HISS gives NaLiTa2O6 (space group R3) (R3 order with 50% unlike pairs) a calculated band gap of 4.09 eV.
HSE06+D3 predicts that ordered Al0.5Ga0.5Se (space group Cm) has a calculated band gap of 2.15 eV.
LDA gives ZrSi5Ge6 (space group P3m1) a calculated band gap of 0.00 eV.
HSE06 gives GaAg3Te4 (space group I-42m) a calculated band gap of 0.00 eV.
In the lab, CrB2 (P6/mmm) shows a band gap of 0 eV (a metal, no gap). LDA predicts that chromium diboride (space group Cmmm) (spin spiral, turn angle 90°) has a calculated band gap of 0.00 eV.
PBE0 predicts that PdBaS2 (space group Cmcm) (biaxially strained by -2% in the (001) plane) has a calculated band gap of 2.33 eV.
LDA (VWN) gives cesium lead chloride (space group Pm-3m) (at the lattice parameters of CsPbBr3) a calculated band gap of 2.31 eV.
rev-vdW-DF2 predicts that TcPt3O6 (space group Cmmm) (-1.5% biaxial strain in the (010) plane) has a calculated band gap of 0.00 eV.